Calculated properties

PBE run on Hg2STe (P3m1), ε_[0001] = +2%, uniaxial finished: calculated VBM–CBM gap = 0.00 eV
optB88-vdW run on NbZr3O8 (I4/mmm) finished: calculated VBM–CBM gap = 0.00 eV
HSE06@PBE run on In2GaP3 (Imm2), strained +1.12% in shear between [010] and [100] finished: calculated VBM–CBM gap = 1.63 eV
PBE run on KYCuO3 (Imm2), lattice fixed to that of KScCuO3 finished: calculated VBM–CBM gap = 0.00 eV
PBE run on tetragonal SrTiO3 (I4/mcm), -3% (001) biaxial strain, out-of-plane dimension fixed finished: calculated VBM–CBM gap = 2.17 eV; vs experiment: unstrained SrTiO3 (perovskite, I4/mcm): band gap = 3.26 eV (single crystal, 3 K, optical absorption)
LDA run on Sc4In3YN8 (Pm) finished: calculated VBM–CBM gap = 0.88 eV
r2SCAN+SOC run on Ta7NbC2N2 (Pm), -3.6% biaxial strain in the (010) plane, other dimensions held finished: calculated VBM–CBM gap = 0.00 eV
AM05 run on Na2TaNbO6 (R3) finished: calculated VBM–CBM gap = 2.77 eV
LDA (VWN) run on wurtzite AlN (P63mc), at 10 GPa finished: calculated VBM–CBM gap = 4.52 eV; vs experiment: AlN (2H, P63mc) at ambient pressure: band gap = 6.2 eV (direct)
PBEsol run on IrCu (P6_3/mmc) finished: calculated VBM–CBM gap = 0.00 eV
GW (G0W0 from PBE) run on Rb2PtH6 (Fm-3m) finished: calculated VBM–CBM gap = 6.46 eV
HSEsol run on In2O3 (P-4m2), lattice fixed to that of Gd2O3 finished: calculated VBM–CBM gap = 0.00 eV; vs experiment: unstrained In2O3 (cubic, Ia-3): band gap = 2.8 eV (direct)
PBE0@PBE run on W4Se7Te (P3m1), (0001) biaxial strain, ε = +3% finished: calculated VBM–CBM gap = 1.52 eV
PBEsol run on ScBP2 (P-3m1), at 2.5 GPa finished: calculated VBM–CBM gap = 0.00 eV
vdW-DF2 run on CdZn2SeTe2 (Cm), (010) biaxial strain, ε = -1.2% finished: calculated VBM–CBM gap = 0.74 eV
r²SCAN run on KNaCo4Se4 (C2/m) finished: calculated VBM–CBM gap = 0.00 eV